Simulation summary

DFT (LDA) run on Mo2CaBaO8 (#82) (remark: doubtful) finished: hole mass (harmonic mean over directions) = 2.340 m_e
LDA+SOC run on RuIrNiAl3 (P4mm) finished: density of states within about 0.2 eV of the Fermi level = 0.273 states/eV per atom
DFT-PBEsol run on Co2CaSiGe (#107) finished: formation energy = -0.60 eV per atom
BEEF-vdW run on Nb2W2GeSi7 (#99) finished: calculated band gap = 0.00 eV
DFT-r2SCAN run on Mg2Si2P3Sb (#5) finished: mean distance from the Sb site to its 4 nearest neighbours = 2.659 Å
DFT-PBEsol run on AlCuSTe (#24) finished: volume = 22.1 Å³ per atom
DFT-r2SCAN run on SnGaMn (#107), in the MnAlSn lattice (remark: without LO-TO splitting) finished: highest zone-center phonon frequency = 260 cm⁻¹
DFT-PBEsol run on Nb2TaN (#65) finished: lowest optical phonon at the zone centre (negative if imaginary) = 106.1 cm⁻¹
r²SCAN+D3(BJ) run on PdSe2Br6 (P-1), at 1 GPa finished: lowest optical phonon at the zone centre (negative if imaginary) = 42.27 cm⁻¹
DFT (LDA) run on L21 GaNi2Hf finished: volume = 13.1 Å³ per atom [observed: volume = 13.81 Å³/atom (diffraction)]
HSE12 run on HgCu2Zr (#225) finished: calculated band gap = 0.00 eV
DFT-HSE06 run on NiHf (#129) finished: formation energy = -0.25 eV per atom [observed: NiHf (Cmcm): formation enthalpy = -96.7 kJ/mol, or -0.501 eV per atom (by direct synthesis calorimetry)]
PET-OMat-S (machine-learned potential) run on thortveitite-type Lu2Si2O7, pressure: 4 GPa finished: volume = 12.4 Å³ per atom [observed: Lu2Si2O7 (C2/m) at ambient pressure: volume = 12.51 Å³/atom (293 K, diffraction)]
GAM run on Ir4NiAu (P4/mmm) finished: formation energy = 0.19 eV per atom
GFN1-xTB (tight binding) run on Ga5InP6 (#25) finished: shear modulus (Hill average) = 37.28 GPa, Young's modulus (Hill average) = 95.26 GPa, Poisson's ratio (Hill average) = 0.278, Vickers hardness (empirical estimate) = 5.629 GPa, longitudinal speed of sound in a polycrystal = 5.555 km/s, transverse speed of sound in a polycrystal = 3.082 km/s
DFT-r2SCAN run on HfZrSi4C6 (Cm) finished: lattice constant a = 5.579 Å, lattice constant b = 9.895 Å, lattice constant c = 5.578 Å, density = 5.204 g/cm³, mean distance to the nearest neighbour = 1.929 Å, β of the conventional cell = 109.8 °
DFT-PBEsol run on MgHg2PbS4 (#82) finished: static dielectric constant = 15.0
DFT-PBEsol run on Mg2Ni3W (#123) finished: elastic constant C33 = 168.6 GPa, elastic constant C44 = 99.28 GPa, Poisson's ratio (Hill average) = 0.278, longitudinal speed of sound in a polycrystal = 5.199 km/s, transverse speed of sound in a polycrystal = 2.884 km/s, elastic Debye temperature = 403.6 K
r²SCAN+SOC run on Hg3MgSeTe3 (Pmm2) finished: volume = 33.3 Å³ per atom
PBEsol on HSE06 bands+SOC run on Al2GaP2As (#119) finished: electron mobility at 300 K (mean over directions) = 389.3 cm²/(V s), electron mobility at 300 K (in the basal plane) = 401.6 cm²/(V s), electron mobility at 300 K (along c) = 364.8 cm²/(V s), hole mobility at 300 K (mean over directions) = 179.9 cm²/(V s), hole mobility at 300 K (in the basal plane) = 185.4 cm²/(V s), hole mobility at 300 K (along c) = 168.9 cm²/(V s)
LAK run on AuIn2 (P4/mmm) (remark: doubtful) finished: mean Fermi velocity = 9.878 10⁵ m/s
GW (G0W0 from r²SCAN) run on Ruddlesden–Popper Ti2Sr3O7, +2.25% shear deformation between [100] and [001] finished: calculated band gap = 3.73 eV [observed: unstrained Ti2Sr3O7 (layered perovskite, I4/mmm): band gap = 3.2 eV]
DFT-PBEsol run on Cu2ZrSe3 (C2/m) finished: lowest optical phonon at the zone centre (negative if imaginary) = 43.33 cm⁻¹, mean lattice thermal conductivity at 300 K = 2.029 W/(m K), mean lattice thermal conductivity at 300 K with a single isotope of each element = 2.035 W/(m K)
GFN1-xTB (tight binding) run on Ga4InAs5 (#119) finished: shear modulus (Hill average) = 25.51 GPa, Young's modulus (Hill average) = 66.91 GPa, elastic constant C11 = 99.19 GPa, elastic constant C12 = 30.76 GPa, elastic constant C13 = 47.05 GPa, elastic constant C33 = 83.65 GPa